First-principles data

Q: What does rev-vdW-DF2 give for TaHgPb3P4 (space group P-43m, No. 215) (8 GPa)?
A: The volume per atom is 25.7 Å³ per atom.

Q: What does PBEsol give for 3R-MoS2 (space group R3m) (+0.5% biaxial strain in the (0001) plane)?
A: The computed direct gap E_g,dir is 1.750 eV.

As measured, ZrSiO4 (phase not stated) has a formation enthalpy of -2034.7 kJ/mol (298 K).
Q: What does SCAN give for ZrSiO4 (space group F-43m) (remark: doubtful: it includes the strain energy of another functional's geometry)?
A: The enthalpy of formation is -3.27 eV per atom.

Q: What does PBEsol give for BaCsI3 (space group Pnma, No. 62) (under uniaxial strain of -2.25% in the [001] direction, other dimensions fixed)?
A: The directional harmonic mean hole mass ⟨1/m_h*⟩⁻¹ is 0.958 mₑ, the strain energy E_s is 1.007 meV per atom and the stress along the uniaxial loading direction (positive for tension) is -0.261 GPa.

As measured, unstrained MgTe (F-43m) has a band gap of 3.5 eV (quoted in the Experimental column of Table 1).
Q: What does GW (G0W0@PBE) give for NiAs-type MgTe (space group P63/mmc) (-1% biaxial strain in the (10-10) plane)?
A: The computed direct gap E_g,dir is 2.991 eV.

Task: estimate the PBE result for Hf2GeO6 (space group P-3m1).
Answer: average electron effective mass 0.90 mₑ

Task: estimate the MACE-MPA-0 (machine-learned potential) result for CoNiCu2 (space group Pmm2).
Answer: volume per atom 11.4 Å³ per atom

Task: estimate the LDA result for In2PAs (space group P3m1) (-1.5% uniaxial strain along [0001], other dimensions held).
Answer: lowest q = 0 optical phonon frequency ν_opt (minus sign if imaginary) 41.40 1/cm

In experiments on unstrained Fe3Ga (Fm-3m), the ordered moment is 2.5 μB (for Fe).
Task: estimate the r²SCAN result for Fe3Ga (space group Pm-3m) (on the lattice of Fe3Si).
Answer: DOS within ~0.2 eV of E_F 0.327 states/eV per atom, mean Fermi speed 3.760 10⁵ m/s, spin polarisation in the vicinity of the Fermi level -50.10 % and largest local magnetic moment (spin contribution) 2.483 μ_B

In experiments on unstrained CrB2 (P6/mmm), the Poisson's ratio is 0.207 (300 K, Hill average of measured elastic constants) and the Debye temperature is 726 K.
Task: estimate the MACE-MPA-0 (machine-learned potential) result for CrB2 (space group P63/mmc) (on the lattice of WB2).
Answer: C44 118.5 GPa, polycrystalline Poisson's ratio ν (Hill average) 0.011, v_L (polycrystal) 7.380 km s⁻¹, S-wave velocity of the polycrystalline material 5.191 km s⁻¹ and Debye temperature derived from elastic moduli 797.1 K

Q: What does GFN1-xTB (tight binding) give for NiCo3Si4 (space group R3, No. 146) (-1% (0001) biaxial strain)?
A: The strain energy E_s is 1.636 meV per atom and the mean in-plane stress (negative in compression) is -2.339 GPa.

Measurements on AgGaTe2 (chalcopyrite, I-42d) find a density of 5.96 g/cm³.
Q: What does PBEsol give for silver gallium telluride (space group Ama2, No. 40)?
A: The cell length a is 8.850 Å, the lattice parameter b is 8.816 Å, the lattice constant c is 12.32 Å, the theoretical density is 5.982 g/cm^3 and the average nearest-neighbor distance ⟨d_NN⟩ is 2.641 Å.

Task: estimate the SevenNet-l3i5 (machine-learned potential) result for NiCoVSi6 (space group I4mm, No. 107).
Answer: lowest q = 0 optical phonon frequency ν_opt (minus sign if imaginary) 137.0 1/cm

Q: What does PBEsol give for SnSi2C3 (space group I-4m2, No. 119) (-2.4% (001) biaxial strain)?
A: The strain perpendicular to the (001) plane is 1.883 %.

Q: What does PBE give for WNbS3Te (space group P3m1, No. 156)?
A: The DOS within ~0.2 eV of E_F is 0.724 states/eV per atom.

Task: estimate the RPBE result for manganese pyrophosphate (space group P2_1/c, No. 14) (+0.8% (001) biaxial strain) (remark: not the ground state).
Answer: average electron effective mass 3.48 mₑ

In experiments on BaO2 (I4/mmm), the volume is 16.52 Å³/atom (diffraction).
Task: estimate the MACE-MPA-0+D3(BJ) (machine-learned potential) result for tetragonal barium peroxide (space group I4/mmm, No. 139).
Answer: volume per atom 17.1 Å³ per atom

Task: estimate the PBE result for BiCd2AsS6 (space group P312, No. 149).
Answer: E_rel (reference: P-31m ordering, 67% unlike pairs) -5.340 meV per atom

Task: estimate the WC result for B2 lithium chloride.
Answer: energy relative to the rock-salt phase 259.6 meV per atom

In experiments on HgS (F-43m), the density is 7.7 g/cm³ (metacinnabar (α', cubic)).
Q: What does PBEsol give for beta-HgS (space group F-43m) (remark: doubtful)?
A: The theoretical density is 7.546 g/cm^3.

Task: estimate the PBE result for ordered In0.4Ga0.4Al0.2N (space group C222_1, No. 20) (+0.5% uniaxial deformation along [010]).
Answer: cell length a 4.692 Å, lattice parameter b 23.86 Å, lattice constant c 4.692 Å, theoretical density 5.894 g/cm^3, average nearest-neighbor distance ⟨d_NN⟩ 2.007 Å and min. N–1NN distance 1.922 Å

Experimentally, SiC (4H, P63mc) has a static permittivity of 10 (298 K, undoped).
Task: estimate the PBE result for 4H-silicon carbide (+0.8% (0001) biaxial strain).
Answer: static k value 10.6

Q: What does MACE-MPA-0 (machine-learned potential) give for GeScInSe4 (space group I-4m2, No. 119) (-1% uniaxial deformation along [001])?
A: The strain energy E_s is 0.698 meV per atom and the stress along the uniaxial loading direction (positive for tension) is -0.930 GPa.

Q: What does LDA give for Bi2GaTl (space group P4/mmm, No. 123) (in the TlInBi2 lattice) (remark: doubtful)?
A: The mean Fermi speed is 6.102 10⁵ m/s.